Formula  Space group  System  experiment  Theory  Remark  Result
MgCd₂Hg₂Se₅  No. 119  uniaxial strain ε = -3.6% along [110]  -  MACE-MPA-0 (machine-learned potential)  without LO-TO splitting  highest Γ-point phonon frequency 276 cm⁻¹
Cu₂In₂Se₃S  No. 5  P = 4 GPa  -  SevenNet-l3i5 (machine-learned potential)  -  V/N 23.0 Å^3/atom
wurtzite MgTe  P63mc  -1.5% biaxial strain in the (0001) plane  unstrained MgTe (P63mc): volume = 33.00 Å³/atom (diffraction)  PET-MAD-S 1.6 (machine-learned potential)  -  V/N 33.2 Å^3/atom
Cu₄PtAl₅  No. 123  -  -  r2SCAN+rVV10  -  near-Fermi-level density of states (DOS, window half-width ≈ 0.2 eV) 0.228 states/eV per atom
Ca₆Cu₂AuBi₃  No. 71  -  -  r²SCAN  -  calculated VBM–CBM gap 0.00 eV
Sb₆S₃Se₂Te₄  No. 8  P = 3 GPa  -  rVV10  -  lattice constant a 21.45 angstrom; lattice parameter b 4.122 angstrom; cell length c 9.901 angstrom; density 5.874 g/cm³; average nearest-neighbor distance 2.837 angstrom; shortest Te–neighbor distance in the first coordination shell 2.966 angstrom
CsAlS₂  No. 15  -  -  MACE-MPA-0 (machine-learned potential)  without LO-TO splitting  highest Γ-point phonon frequency 485 cm⁻¹
Sn₂Ge₃SeTe₄  No. 44  -  -  r2SCAN+rVV10  doubtful: the gap is so narrow that the bands may be crossed or inverted  calculated minimum direct band gap 0.256 eV
ScGa₄AlAs₆  No. 156  -  -  PET-OMAD-S (machine-learned potential)  without LO-TO splitting  highest Γ-point phonon frequency 365 cm⁻¹
Mo₃AsP₂  No. 187  -  -  mBEEF  -  near-Fermi-level density of states (DOS, window half-width ≈ 0.2 eV) 0.383 states/eV per atom
ReSn₄  No. 139  -  -  PET-OMat-S (machine-learned potential)  -  bulk elastic modulus 72 GPa
Mg₅ZnO₆  No. 155  +0.5% equibiaxial strain in (0001)  -  PET-OMat-S (machine-learned potential)  -  V/N 11.5 Å^3/atom
chalcopyrite MgSiN₂  -  uniaxial strain ε = +1.5% along [110]  unstrained MgSiN2 (wurtzite-derived orthorhombic, Pna21): highest zone-centre phonon = 1026 cm⁻¹ (powder, Raman)  r²SCAN  without LO-TO splitting  highest Γ-point phonon frequency 884 cm⁻¹
LaYPd₂  No. 123  at the lattice parameters of LaYAg₂  -  HISS+SOC  -  calculated VBM–CBM gap 0.00 eV
NaAg₃ZrSe₄  No. 215  -  -  PET-OMat-S+D3(BJ) (machine-learned potential)  -  V/N 26.8 Å^3/atom
TiV₂Mn₃  No. 123  -  -  GGA-PBEsol  -  bulk elastic modulus 234 GPa